Simulation summary

According to GFN1-xTB (tight binding), ordered Sn₀.₆Si₀.₁Ge₀.₃ (Imm2, No. 44) has a V/N of 28.6 Å^3/atom.

At the DFT (PBEsol) level, Pt₄Ni₃Sn (I4/mmm, No. 139) shows a V/N of 13.9 Å^3/atom.

At the DFT (PBEsol) level, BaSrO2 (Cmmm) (remark: doubtful: two programs disagree under PBEsol) shows a V/N of 24.3 Å^3/atom.

At the DFT (PBEsol) level, Ca₂PoTe (P4/mmm, No. 123) shows a V/N of 32.4 Å^3/atom.

At the r2SCAN meta-GGA level, HfNi₅ (F4̄3m, No. 216) shows a V/N of 12.1 Å^3/atom.

According to PET-MAD-S 1.6 (machine-learned potential), Tl₄In₃GaC₆ (Pm, No. 6) has a V/N of 17.8 Å^3/atom.

At the MEAM (force field) level, MnFe₃CoNi (P4mm, No. 99) shows a V/N of 11.7 Å^3/atom.

At the PET-MAD-S 1.6 (machine-learned potential) level, NaCuZrTe₃ (Pnma, No. 62) shows a V/N of 27.5 Å^3/atom.

At the r2SCAN+D3(BJ)-ATM level, Ba₃In₂O₄S₂ (I4/mmm, No. 139) shows a V/N of 19.9 Å^3/atom.

At the PET-OMat-S (machine-learned potential) level, Fe9Al7In5 (P1) shows a V/N of 15.4 Å^3/atom.

At the SCAN+rVV10 level, AlB₂PAs₂ (Imm2, No. 44) shows a V/N of 15.6 Å^3/atom.

At the r2SCAN+D4 level, KAsF6 (C2/m) shows a V/N of 14.7 Å^3/atom. In the lab, KAsF6 (R-3) shows a volume of 14.17 Å³/atom (291 K, diffraction).